Calculated properties

Q: What does DFT-HSE06 give for AlNiSc2O6 (space group R3)?
A: The largest local magnetic moment (spin contribution) is 1.202 μ_B.

Task: estimate the DFT-PBEsol result for Ge6Se5Te (space group C2/m) (under an applied pressure of 4 GPa).
Answer: average volume per atom 21 Å3/atom

Task: estimate the DFT-r2SCAN result for Ni2Co2RuSi10 (space group R3m) (under an applied pressure of 12 GPa).
Answer: average volume per atom 12 Å3/atom

Q: What does MACE-MPA-0 (machine-learned potential) give for AlSc2Si2 (space group Immm)?
A: The arithmetic mean of the Voigt and Reuss shear moduli is 67.64 GPa, the VRH Young's modulus is 165.2 GPa, the ν_VRH is 0.221, the polycrystalline longitudinal sound velocity is 7.594 km s⁻¹, the transverse sound velocity v_t of the polycrystalline aggregate is 4.543 km s⁻¹ and the Debye temperature (elastic) is 576.0 K.

Q: What does HSE06+D3 give for C8H24Ga2N2 (space group P2_1/c)?
A: The average volume per atom is 9 Å3/atom.

Task: estimate the MACE-MPA-0 (machine-learned potential) result for Ag2HgPbS2Te2 (space group C2) (+2% uniaxial strain along [010]).
Answer: E_strain 0.536 meV atom⁻¹ and σ (uniaxial, tension positive) 0.282 GPa

Task: estimate the DFT-r2SCAN result for GaIn5P2As4 (space group P4mm).
Answer: average volume per atom 22 Å3/atom

Task: estimate the SevenNet-0 (machine-learned potential) result for Cu6Pt5Ni3Co2 (space group P1) (P1 ordered phase, 62% dissimilar pairs).
Answer: E_form 0.0 eV/atom

Q: What does DFT-HSE06 give for Sc2CoSn (space group P4/mmm)?
A: The electronic DOS in a window of about ±0.2 eV centered on the Fermi energy is 0.342 states/eV per atom and the degree of spin polarisation around E_F is -3.63 %.

Q: What does DFT-PBEsol give for Zn2HgMg2S5 (space group I-4m2)?
A: The E_form is -0.9 eV/atom.

Q: What does DFT-r2SCAN give for Al7P2As3Sb2 (space group Cm)?
A: The mean distance between the aluminum site and the 4 closest atoms is 2.497 angstrom.

Q: What does DFT-HSE06 give for BaGe3O4 (space group P-62c) ((10-10) in-plane biaxial strain of +2.4%)?
A: The computed minimum direct band gap is 3.211 eV.

Q: What does DFT-PBEsol give for InPt9TiHf (space group I4/mmm) (under an applied pressure of 2 GPa)?
A: The electronic DOS in a window of about ±0.4 eV centered on the Fermi energy is 0.398 states/eV per atom.

Task: estimate the DD-RSH-CAM result for Cd2Mg2CsAs3 (space group P-4m2).
Answer: computed VBM–CBM gap 1.4 eV

Q: What does DFT-r2SCAN give for Nb2BiN6 (space group C2/m) (on the lattice of Nb2BiO6)?
A: The electronic DOS in a window of about ±0.2 eV centered on the Fermi energy is 0.936 states/eV per atom.

Task: estimate the mBEEF result for Al2PtIrMg4 (space group P-6m2).
Answer: reflectivity at 589 nm 53.68 %, refractive index at 589 nm 3.152, absorption index k at 589 nm 3.159, refractive index at 193 nm 1.193 and absorption index k at 193 nm 1.782

Task: estimate the rev-vdW-DF2 result for GaInS3 (space group Cmc2_1) (uniaxial [001] strain of +1%).
Answer: CBM effective mass 0.18 m_0

Q: What does DFT-PBEsol give for PtTaHf2Si4 (space group Pmm2)?
A: The average volume per atom is 16 Å3/atom.

Task: estimate the QSGW result for TaLiSe3 (space group R3c).
Answer: computed VBM–CBM gap 1.2 eV

Q: What does HSE06+BSE give for Mg2SrSb2O8 (space group R-3)?
A: The E_b^exc of the direct-exciton ground state is 0.854 eV, the energy of the lowest optically active exciton is 3.036 eV and the BSE refractive index at 589 nm is 1.968.

Task: estimate the DFT-PBEsol result for PbGe3 (space group P-4m2).
Answer: electronic DOS in a window of about ±0.2 eV centered on the Fermi energy 0.119 states/eV per atom

Task: estimate the DFT (LDA) result for eta-Sn4Au (space group Ccce) (+3.6% strain along [100], no Poisson relaxation).
Answer: computed VBM–CBM gap 0.0 eV

Q: What does rev-vdW-DF2 give for IBr3 (space group P-1)?
A: The E_form is -0.4 eV/atom.

Task: estimate the DFT-r2SCAN result for Sn4Pt (space group Ccce) (uniaxial [100] strain of +1%) (remark: doubtful: the k-mesh, or the interpolation on it, may be too coarse).
Answer: length of lattice vector a 6.526 angstrom, unit-cell edge length b 11.43 angstrom and unit-cell parameter c 6.444 angstrom
Measurements on Sn4Pt (orthorhombic Sn4Pt type, Ccce) find a = 6.421, b = 11.359, c = 6.377 Å (single crystal, 300 K, Ccca setting, single-crystal X-ray diffraction, on the paper's own axes).